First-principles data

GGA-PBEsol run on SrLuAl4Ge4 (P2/m), (001) biaxial strain, ε = +1.6% finished: electronic DOS in a window of about ±0.2 eV centered on the Fermi energy = 0.234 states/eV per atom
LDA run on 2H beta-GaSe finished: bulk modulus = 39 GPa; vs observed: GaSe (P-6m2): bulk modulus = 34 GPa (give or take 2, by compression)
GGA-PBE run on MgSnAs2 (R3m), -4.5% [0001] uniaxial strain, lateral dimensions fixed (remark: doubtful) finished: electronic DOS in a window of about ±0.2 eV centered on the Fermi energy = 0.043 states/eV per atom
WC run on B4AlSbAs4 (Cm), under +4.5% shear between [010] and [001] finished: computed electronic band gap = 0.43 eV